First-principles data

NbZrCrN3 (I4mm)
functional: optB88-vdW
theoretical band gap: 0.00 eV

ordered In0.75Ga0.25Se (P3m1, trigonal), +2% [1-100] uniaxial strain
functional: PBE+D3(BJ)
energy relative to the unstrained cell: 2.060 meV/atom
uniaxial stress, positive in tension: 1.177 GPa

Ti3Co3GeSi2 (P-62m), at 3 GPa
functional: PBEsol
lattice constant a: 5.944 Å
lattice constant c: 3.719 Å
density: 6.555 g/cm³
mean distance to the nearest neighbour: 2.382 Å
shortest distance from Co to its first shell of neighbours: 2.281 Å
longest distance from Co to its first shell of neighbours: 2.939 Å

Hf2Ag (I4/mmm), +3% biaxial strain in the (001) plane
functional: r²SCAN
volume: 20.9 Å³ per atom

SnSi5 (Imm2, orthorhombic)
functional: revTPSS
remark: doubtful: the gap is so narrow that the bands may be inverted
hole mass (harmonic mean over directions): 0.199 m_e

TaCrMoC3 (P3m1, trigonal)
functional: r²SCAN
net moment: 0.34 μB per atom

Mn2FeCo (Pmm2, orthorhombic), -1% [001] uniaxial strain
functional: PBE
remark: doubtful
volume: 10.4 Å³ per atom

Sc3BSn (Pm-3m, cubic), +1% [111] uniaxial strain
functional: PBEsol
volume: 19.6 Å³ per atom
experimental value: unstrained Sc3BSn (Pm-3m): volume = 19.10 Å³/atom (diffraction)

ordered Zn0.75Hg0.25S0.5Se0.5 (Cm, monoclinic)
functional: r²SCAN
volume: 22.6 Å³ per atom

Cs4GaNbBr12 (R-3m, rhombohedral), +0.5% [1-100] uniaxial strain
functional: PET-OMAD-S (machine-learned potential)
volume: 34.0 Å³ per atom

HgBeS2 (P63mc)
functional: HSE06@PBE
theoretical smallest direct gap: 1.822 eV

ordered In0.75Ga0.25Sb (P-43m, cubic)
functional: revPBE+D3
remark: doubtful
Vickers hardness (empirical estimate): 2.226 GPa
longitudinal speed of sound in a polycrystal: 3.443 km/s
transverse speed of sound in a polycrystal: 1.645 km/s
elastic Debye temperature: 169.5 K

WMoSe4 (P-6m2), +2.4% biaxial strain in the (0001) plane
functional: PBE+D3(BJ)
lowest optical phonon at the zone centre (negative if imaginary): 26.93 cm⁻¹

fluorite-type CoSi2 (Fm-3m)
functional: LDA
volume: 12.3 Å³ per atom
experimental value: volume = 12.87 Å³/atom (diffraction)

Cr3PtSeTe3 (P3m1, trigonal)
functional: PBEsol
theoretical band gap: 0.00 eV

ordered ZnSe0.25Te0.75 (I-42m, tetragonal)
functional: GLLB-SC
theoretical band gap: 1.93 eV

CsGeCl3 (Pm-3m, cubic), at the lattice parameters of CsGeBr3
functional: GW (G0W0 from LDA)
theoretical smallest direct gap: 2.629 eV

ReMoO6 (P4/mmm, tetragonal)
functional: MACE-MPA-0 (machine-learned potential)
remark: doubtful: the cells may differ in a second way, such as a distortion that only some of them made, so their differences needn't come from the stated change
volume: 14.0 Å³ per atom

ScAlO3 (R-3c, rhombohedral), at a pressure of 5 GPa
functional: PET-OMat-S (machine-learned potential)
volume: 9.5 Å³ per atom
experimental value: ScAlO3 (Pnma) at ambient pressure: volume = 9.30 Å³/atom (283 K, diffraction)

GaAlP2 (P3m1), at 1.5 GPa
functional: PBE+D3(BJ)
volume: 20.0 Å³ per atom

Sr2Sn2O5Te (I422, tetragonal), at a pressure of 2 GPa
functional: PBEsol
remark: doubtful
lattice constant a: 5.833 Å
lattice constant c: 9.487 Å
mean distance to the nearest neighbour: 2.318 Å
mean distance from the Sn site to its 5 nearest neighbours: 2.130 Å

LaYSc2O6 (Cm), +2.25% uniaxial strain along [100]
functional: PBEsol
energy relative to the unstrained cell: 2.312 meV/atom
uniaxial stress, positive in tension: 2.676 GPa

ordered CuTe0.5Se0.5 (P-6m2, hexagonal)
functional: PBEsol
density of states within about 0.2 eV of the Fermi level: 0.521 states/eV per atom
mean Fermi velocity: 6.614 10⁵ m/s

ordered Ga0.75Al0.25P (P3m1, trigonal), -1% [0001] uniaxial strain
functional: rSCAN
hole mass (harmonic mean over directions): 0.320 m_e
energy relative to the unstrained cell: 1.226 meV/atom
uniaxial stress, positive in tension: -1.850 GPa